DFT results

ordered PdGe₀.₂₅Si₀.₇₅ (Pm, #6) / LDA (remark: doubtful: it includes the strain energy of another functional's geometry) / ΔHf: -0.6 eV per atom
1T-HfSe2 (P-3m1) / HSE03 / theoretical minimum direct band gap: 1.938 eV; vs lab value: smallest direct gap = 2.02 eV (1T, reflectivity)
B₂NP (P6̄m2, #187) / MACE-MPA-0+D3(BJ) (machine-learned potential) / elastic tensor component C44: 11.52 GPa
ZnTe (zinc telluride) (P6₃mc, #186), biaxial ε∥ = +2%, (0001) plane / HSE06@PBE / theoretical minimum direct band gap: 1.941 eV; vs lab value: unstrained ZnTe (sphalerite, F-43m): band gap = 2.25 eV (at Γ)
Cu₂InSb (Pmma, #51) / PBE / DOS near EF (about ±0.2 eV): 0.359 states/eV per atom
AgY₂Zn₈In (Pmmm, #47) / PET-MAD-S 1.6 (machine-learned potential) / modulus of rigidity (Hill average): 41.27 GPa / Young's modulus (Voigt–Reuss–Hill average): 105.5 GPa / Poisson's ratio (Voigt–Reuss–Hill average): 0.278 / vL (polycrystal): 4.329 km s⁻¹ / speed of sound (shear waves, polycrystal): 2.401 km s⁻¹ / θD^el: 304.6 K
SiS2-type beryllium chloride / rev-vdW-DF2 / modulus of rigidity (Hill average): 8.04 GPa / Young's modulus (Voigt–Reuss–Hill average): 20.07 GPa / Poisson's ratio (Voigt–Reuss–Hill average): 0.247
GeTeO₄ (Cmmm, #65) / MACE-MPA-0+D3(BJ) (machine-learned potential) / bulk modulus: 175 GPa
beta-Ag2Te (P21/c), +0.75% biaxial strain in the (001) plane / r2SCAN / V/N: 23 Å3/atom; vs lab value: unstrained Ag2Te (P21/c): volume = 22.61 Å³/atom (diffraction)
MoRu (P6̄m2, #187), at 7.5 GPa / r2SCAN / V/N: 14 Å3/atom
Sc2AgSn (F-43m) / MACE-MPA-0 (machine-learned potential) / lowest zone-center optical phonon frequency (negative if imaginary): 59.99 cm-1
NbWMo (P3m1, #156), biaxial ε∥ = -3%, (0001) plane / SCAN / average vF: 7.731 10⁵ m/s / elastic strain energy: 27.76 meV per atom / average of the two in-plane principal stresses (tension taken as positive): -9.396 GPa
CsSnClIBr (P4/mmm, #123), +1.2% uniaxial strain parallel to [100] / PET-OMAD-S (machine-learned potential) / V/N: 39 Å3/atom
Nd₂VCrO₆ (P4/mmm, #123) / PBE / V/N: 12 Å3/atom
CuIn₂ (P3̄m1, #164) / WC / theoretical band-gap energy: 0.0 eV
rock-salt hafnium nitride / PBE / V/N: 12 Å3/atom; vs lab value: volume = 11.53 Å³/atom (diffraction)
B3 aluminum arsenide, (001) biaxial strain, ε∥ = -4.5%, ε⊥ = 0 / GFN1-xTB (tight binding) / elastic strain energy: 45.94 meV per atom / average of the two in-plane principal stresses (tension taken as positive): -8.489 GPa
LiSbS₂ (R3m, #160) / PBEsol / V/N: 24 Å3/atom
ordered Hf₀.₉Zr₀.₁ (P6̄m2, #187) / PBEsol / DOS near EF (about ±0.2 eV): 0.751 states/eV per atom
MnTiO₂Br₂, two-dimensional (2D) nanosheet / PBE / ΔHf: -1.9 eV per atom
ordered Mg₀.₂₅Zn₀.₇₅O (P3m1, #156), +4.5% uniaxial strain parallel to [0001] / rigid-ion Morse (force field) / elastic strain energy: 7.645 meV per atom / uniaxial stress (tension positive): 5.182 GPa
zinc-blende boron antimonide / PBE / low-frequency dielectric constant: 12
Pt₂HgTe₃ (P3̄m1, #164), biaxial ε∥ = -2%, (0001) plane / r2SCAN / lattice constant a: 7.798 Å / unit-cell parameter c: 5.686 Å / crystal density: 10.80 g/cm^3 / mean nearest-neighbour distance: 2.671 Å / shortest center-to-vertex distance in the Pt coordination polyhedron: 2.621 Å / longest Pt–neighbour distance in the first coordination sphere: 2.879 Å
Mg₃O₂Te (P3̄m1, #164) / SevenNet-0 (machine-learned potential) (remark: doubtful: it relaxed to a cell whose proportions differ from the given one's by over 8%; without LO-TO splitting) / ω_max(Γ): 392 cm-1